Calculated properties

Ag6In2BiSb (silver indium bismuth antimonide) (P-6m2)
functional: r²SCAN
density: 8.737 g/cm³
mean nearest-neighbor separation: 2.789 Å
a-axis length: 4.750 Å
c: 11.75 Å
mean Ag-site bond distance (CN = 11): 3.061 Å

Cd4ZnHgSe6 (cadmium zinc mercury selenide) (P1)
functional: HSE
density: 5.870 g/cm³
mean nearest-neighbor separation: 2.582 Å
a-axis length: 7.439 Å
lattice parameter b: 7.444 Å
c: 7.440 Å
mean Se-site bond distance (CN = 4): 2.633 Å

GeCN2 (P6_3/mmc)
functional: r²SCAN
density: 3.474 g/cm³
mean nearest-neighbor separation: 1.522 Å
a-axis length: 3.567 Å
c: 9.776 Å
mean Ge-site bond distance (CN = 6): 2.389 Å

Ti3Si (titanium silicide) (Fm-3m)
functional: GGA-PBEsol
density: 4.750 g/cm³
mean nearest-neighbor separation: 2.691 Å
a-axis length: 6.215 Å
mean Ti-site bond distance (CN = 8): 2.691 Å

Ga2AlN3 (gallium aluminum nitride) (C222)
functional: HSE
density: 5.228 g/cm³
mean nearest-neighbor separation: 1.910 Å
a-axis length: 4.454 Å
lattice parameter b: 13.36 Å
c: 4.450 Å

Na2NiCl5 (I4mm)
functional: r²SCAN
density: 2.272 g/cm³
mean nearest-neighbor separation: 2.384 Å
a-axis length: 6.943 Å
c: 8.550 Å
mean Na-site bond distance (CN = 10): 3.339 Å

Rb2TaBr6 (rubidium tantalum bromide) (Fm-3m)
functional: r²SCAN
density: 4.632 g/cm³
mean nearest-neighbor separation: 2.829 Å
a-axis length: 10.60 Å
mean Rb-site bond distance (CN = 12): 3.750 Å
experiment: a = 10.62 Å (single crystal, 296 K, single-crystal X-ray diffraction)

LiGeN (Pnma)
functional: GGA-PBEsol
density: 2.085 g/cm³
mean nearest-neighbor separation: 1.786 Å
a-axis length: 9.220 Å
lattice parameter b: 3.644 Å
c: 8.871 Å
mean first-shell distance at the Ge site: 1.683 Å

intermetallic RuPtAl2 (Fmm2)
functional: r²SCAN
density: 10.68 g/cm³
mean nearest-neighbor separation: 2.576 Å
a-axis length: 6.044 Å
lattice parameter b: 12.10 Å
c: 11.91 Å

intermetallic Ta3Cu5 (P4/mmm)
functional: r²SCAN
density: 12.75 g/cm³
mean nearest-neighbor separation: 2.619 Å
a-axis length: 2.764 Å
c: 14.67 Å
mean first-shell distance at the Ta site: 2.847 Å

ScGa6As7 (scandium gallium arsenide) (R3m)
functional: HSE
density: 4.961 g/cm³
mean nearest-neighbor separation: 2.472 Å
a-axis length: 4.037 Å
c: 70.28 Å
mean Sc-site bond distance (CN = 4): 2.607 Å

C5H5ClISb (P2_1/m)
functional: r²SCAN+D3(BJ)
density: 2.572 g/cm³
mean nearest-neighbor separation: 1.316 Å
a-axis length: 7.554 Å
lattice parameter b: 6.589 Å
c: 9.089 Å
conventional unit cell angle β: 94.69 °

ordered In2.5Ga0.5N2Sb (Pmm2)
functional: r²SCAN
density: 6.489 g/cm³
mean nearest-neighbor separation: 2.342 Å
a-axis length: 3.407 Å
lattice parameter b: 3.412 Å
c: 20.76 Å
mean N-site bond distance (CN = 4): 2.113 Å

Rb3MnCl5 (I4/mcm)
functional: r²SCAN
density: 2.897 g/cm³
mean nearest-neighbor separation: 2.787 Å
a-axis length: 8.781 Å
c: 14.53 Å
mean first-shell distance at the Rb site: 3.480 Å

K2GeI6 (I4/m)
functional: r²SCAN
density: 4.240 g/cm³
mean nearest-neighbor separation: 2.987 Å
a-axis length: 7.626 Å
c: 12.29 Å
mean first-shell distance at the I site: 2.778 Å

Sc6Cu2Ga3Sn (I4mm)
functional: r²SCAN
density: 5.337 g/cm³
mean nearest-neighbor separation: 2.860 Å
a-axis length: 4.611 Å
c: 21.21 Å
mean Cu-site bond distance (CN = 8): 2.801 Å